Calculated properties

B2 MgSc (Pm-3m), +2% uniaxial strain along [110] by r2SCAN meta-GGA => density 2.443 g/cm3, ⟨d_NN⟩ 3.114 Å, shortest Sc–neighbor distance in the first coordination shell 3.114 Å, distance from scandium to the furthest atom in its first coordination sphere 3.141 Å, average strain perpendicular to the loading direction -0.452 %
W2Se3Te (No. 156), -3% uniaxial strain parallel to [11-20] by GW (G₀W₀@PBE) => calculated minimum direct energy gap 1.703 eV
SnF2Br2 (Cmmm), +1.2% biaxial strain in the (010) plane by DFT-LDA => m_e* 0.40 m0
cubic ZrO2 by PW91 => cell volume per atom 11.0 A^3/atom; vs expt.: volume = 10.99 Å³/atom (diffraction)